{"formula": "Ta6NbC7", "sg": "R-3m", "xc": "SevenNet-0 (machine-learned potential)", "Voigt–Reuss–Hill shear modulus [GPa]": 128.3, "Young's modulus E in the Hill approximation [GPa]": 338.3, "C11 [GPa]": 472.2, "C12 [GPa]": 208.6, "C13 [GPa]": 251.8, "C33 [GPa]": 426.7}
{"formula": "fergusonite yttrium niobate", "xc": "SevenNet-0 (machine-learned potential)", "Voigt–Reuss–Hill shear modulus [GPa]": 50.82, "Young's modulus E in the Hill approximation [GPa]": 134.9, "Poisson's ratio ν_H in the Hill approximation": 0.328, "longitudinal sound speed in the polycrystalline material [km/s]": 6.104, "polycrystalline shear wave velocity [km/s]": 3.091, "θ_D from elastic constants [K]": 441.1}
{"formula": "rock-salt zirconium nitride", "sg": "Fm-3m, no. 225", "measured": "shear modulus = 160 GPa, Young's modulus = 392 GPa (polycrystal, sound velocity), C11 = 471 GPa (295 K, neutron scattering), C12 = 88 GPa (rock salt), C44 = 138 GPa (295 K, neutron scattering)", "xc": "MACE-MPA-0 (machine-learned potential)", "Voigt–Reuss–Hill shear modulus [GPa]": 127.1, "Young's modulus E in the Hill approximation [GPa]": 326.0, "C11 [GPa]": 482.7, "C12 [GPa]": 133.6, "C44 [GPa]": 102.6}
{"formula": "cubic barium stannate", "measured": "shear modulus = 99.9 GPa (cubic, ceramic), Young's modulus = 244 GPa (ceramic, 298 K, 95% dense), Poisson's ratio = 0.22 (cubic, ceramic, 298 K, about 95% dense, derived from measured E and G)", "xc": "PBE", "Voigt–Reuss–Hill shear modulus [GPa]": 88.44, "Young's modulus E in the Hill approximation [GPa]": 217.5, "C11 [GPa]": 250.4, "C12 [GPa]": 75.73, "C44 [GPa]": 89.18, "Poisson's ratio ν_H in the Hill approximation": 0.229}
{"formula": "Cr3Si-type Mo3Pt", "xc": "EAM (force field)", "Voigt–Reuss–Hill shear modulus [GPa]": 106.0, "Young's modulus E in the Hill approximation [GPa]": 279.9, "C11 [GPa]": 441.7, "C12 [GPa]": 169.4, "C44 [GPa]": 89.58, "Poisson's ratio ν_H in the Hill approximation": 0.321}
{"formula": "cubic Hg4TeSe3", "sg": "P-43m, no. 215", "xc": "PBEsol", "remark": "doubtful", "Voigt–Reuss–Hill shear modulus [GPa]": 11.40, "Young's modulus E in the Hill approximation [GPa]": 31.72, "Poisson's ratio ν_H in the Hill approximation": 0.391, "longitudinal sound speed in the polycrystalline material [km/s]": 2.828, "polycrystalline shear wave velocity [km/s]": 1.196, "θ_D from elastic constants [K]": 129.0}
{"formula": "cubic zirconium(IV) nitride", "sg": "I-43d, no. 220", "measured": "Zr3N4 (Pnma): Young's modulus = 171.5 GPa (film, mean of five paired hardness and modulus readings)", "xc": "PET-OMat-S (machine-learned potential)", "Voigt–Reuss–Hill shear modulus [GPa]": 22.11, "Young's modulus E in the Hill approximation [GPa]": 62.39, "C11 [GPa]": 127.5, "C12 [GPa]": 110.7, "C44 [GPa]": 41.23, "Poisson's ratio ν_H in the Hill approximation": 0.411}
{"formula": "monoclinic Ga3Al2As2P3", "sg": "Cm, no. 8", "xc": "PET-OMAD-S (machine-learned potential)", "Voigt–Reuss–Hill shear modulus [GPa]": 40.56, "Young's modulus E in the Hill approximation [GPa]": 102.8, "frequency of the highest optical mode at Γ in the computed cell [1/cm]": 420.1, "excess enthalpy over a mechanical mixture of Cm Ga3Al2P5 and Cm Ga3Al2As5 [meV per atom]": 8.431}
{"formula": "cubic Sn5Si3", "sg": "P-43m, no. 215", "xc": "r2SCAN", "Voigt–Reuss–Hill shear modulus [GPa]": 36.19, "Young's modulus E in the Hill approximation [GPa]": 89.58, "frequency of the highest optical mode at Γ in the computed cell [1/cm]": 332.2, "alloy formation energy referenced to the Fd-3m phases of silicon and tin [meV per atom]": 142.1}
{"formula": "monoclinic In2Ga4AlAuSb8", "sg": "Cm, no. 8", "xc": "PET-MAD-S 1.6 (machine-learned potential)", "Voigt–Reuss–Hill shear modulus [GPa]": 21.25, "Young's modulus E in the Hill approximation [GPa]": 55.80, "frequency of the highest optical mode at Γ in the computed cell [1/cm]": 312.9, "excess enthalpy over a mechanical mixture of Pm InGa2AlSb4 and Pm InGa2AuSb4 [meV per atom]": 1.911, "Poisson's ratio ν_H in the Hill approximation": 0.313, "longitudinal sound speed in the polycrystalline material [km/s]": 3.667}
{"formula": "monoclinic Cd4S2TeSe", "sg": "Pm, no. 6", "xc": "PET-OMAD-S (machine-learned potential)", "Voigt–Reuss–Hill shear modulus [GPa]": 15.90, "Young's modulus E in the Hill approximation [GPa]": 43.29, "frequency of the highest optical mode at Γ in the computed cell [1/cm]": 271.2, "excess enthalpy over a mechanical mixture of Pmn21 Cd2SSe and Pmn21 Cd2STe [meV per atom]": 3.780, "Poisson's ratio ν_H in the Hill approximation": 0.361, "longitudinal sound speed in the polycrystalline material [km/s]": 3.681}
{"formula": "Sn2Si3CGe4", "sg": "Cm", "xc": "PET-OMat-S (machine-learned potential)", "Voigt–Reuss–Hill shear modulus [GPa]": 37.64, "Young's modulus E in the Hill approximation [GPa]": 95.19}
{"formula": "Hg2ZnTeS2", "sg": "Imm2", "xc": "Stillinger-Weber (force field)", "Voigt–Reuss–Hill shear modulus [GPa]": 24.15, "Young's modulus E in the Hill approximation [GPa]": 64.57, "frequency of the highest optical mode at Γ in the computed cell [1/cm]": 414.1, "excess enthalpy over a mechanical mixture of Imm2 Hg2ZnTe3 and Imm2 Hg2ZnS3 [meV per atom]": 19.93, "Poisson's ratio ν_H in the Hill approximation": 0.337, "longitudinal sound speed in the polycrystalline material [km/s]": 3.743}
{"formula": "monoclinic Hf3SSe5", "sg": "Cm, no. 8", "xc": "PBE+D3(BJ)", "Voigt–Reuss–Hill shear modulus [GPa]": 26.77, "Young's modulus E in the Hill approximation [GPa]": 64.47, "Poisson's ratio ν_H in the Hill approximation": 0.204}
{"formula": "monoclinic Al5GaP2As3Sb", "sg": "Cm, no. 8", "xc": "PET-MAD-S 1.6 (machine-learned potential)", "Voigt–Reuss–Hill shear modulus [GPa]": 39.39, "Young's modulus E in the Hill approximation [GPa]": 98.93, "frequency of the highest optical mode at Γ in the computed cell [1/cm]": 411.1, "excess enthalpy over a mechanical mixture of Cm Ga6P2As3Sb and Cm Al6P2As3Sb [meV per atom]": 8.433, "Poisson's ratio ν_H in the Hill approximation": 0.256, "estimated Vickers hardness (empirical correlation) [GPa]": 5.948}
{"formula": "monoclinic TiIrO4", "sg": "P21/c, no. 14", "xc": "SevenNet-l3i5 (machine-learned potential)", "Voigt–Reuss–Hill shear modulus [GPa]": 75.77, "Young's modulus E in the Hill approximation [GPa]": 205.1}